First-principles data

monoclinic ZrSi3O8 in No. 10; PBEsol; cell volume per atom: 9.1 Å³ per atom
trigonal NbTaC (niobium tantalum carbide) in No. 156; PBE; cell volume per atom: 14.1 Å³ per atom
cubic Rb2AgCrF6 (rubidium silver chromium fluoride) in No. 225, -3% strain applied along the [110] axis; PBE; cell volume per atom: 16.7 Å³ per atom
Co4GeSi3 in P21, at 10 GPa; SevenNet-l3i5 (machine-learned potential); cell volume per atom: 10.8 Å³ per atom
anti-CdI2-type Ta2C, -2% biaxial strain parallel to (0001); SevenNet-0 (machine-learned potential); cell volume per atom: 13.8 Å³ per atom; vs observed: unstrained Ta2C (P-3m1): volume 13.77 Å³/atom (293 K, diffraction)
tetragonal Ir-Pt-Al compound IrPtAl2 in No. 123, +2% biaxial strain parallel to (001); SevenNet-0 (machine-learned potential); cell volume per atom: 14.3 Å³ per atom
rhombohedral Hf4ZrC4O in No. 160; PBE; cell volume per atom: 12.6 Å³ per atom
Heusler NbRu2Al; PBE; cell volume per atom: 14.8 Å³ per atom; vs observed: volume 14.43 Å³/atom (diffraction)
rhombohedral Y2SrTiO6 (yttrium strontium titanium oxide) in No. 155; PBEsol; cell volume per atom: 14.5 Å³ per atom
vacancy-ordered double perovskite K2PtBr6; PET-OMat-S (machine-learned potential); cell volume per atom: 32.7 Å³ per atom; vs observed: volume 30.80 Å³/atom (diffraction)
tetragonal Y-Al compound Y3Al2 in No. 136; SevenNet-l3i5 (machine-learned potential); cell volume per atom: 26.0 Å³ per atom
Tm3GdCo14B6 in P6/mmm; PBE+U; cell volume per atom: 11.5 Å³ per atom